{"compound": "LiCrS2", "space_group": "P-3m1", "method": "r²SCAN", "maximum magnetic moment on an individual atom [μ_B]": 2.69, "measured": "ordered moment 2.26 μB (powder, for Cr, neutron diffraction)"}
{"compound": "SrSO3 (strontium sulphite)", "space_group": "R3m", "method": "DD-r2SCANH with spin-orbit coupling", "DD-r²SCANH E_g(min. direct) − E_g(fundamental) [eV]": 0.53}